First-principles data

r²SCAN+rVV10 gives a boron atom occupying a silicon lattice site in thortveitite-type indium pyrosilicate (sublattice concentration 1/8) a total magnetization of the cell of 1 μ_B and a highest spin moment of any atom of 0.553 μ_B.

PBEsol gives a neutral aluminum vacancy defect (site 1 of 4) in In4Al4P5Sb3 (Pm, No. 6) (64-atom supercell, elemental reference states) (remark: doubtful) a defect formation energy of 2.79 eV.

HSE06 predicts that In2AlGa13Sb16 (Amm2) has a lattice parameter a of 8.766 Å, a unit-cell parameter b of 17.51 Å and a cell length c of 12.36 Å.

PBEsol gives the (001) surface of InAlSe2 (C2/c) (9.8 Å film) a conduction band minimum below the vacuum level of 3.74 eV.

r²SCAN gives Y4GeBiTe2 (P2/m) a bulk modulus B of 62 GPa.

PBEsol gives SrPtAl2Si (I4mm, No. 107) a V/N of 19.3 Å³/atom.

optB88-vdW predicts that Sc2SbSe (Pnma, No. 62) has a density of states N(E) averaged over approximately E_F ± 0.4 eV of 0.529 states/eV per atom.

r²SCAN gives CdSe (P42/mnm) a V/N of 30.4 Å³/atom. As measured, CdSe (P63mc) has a volume of 28.05 Å³/atom (diffraction).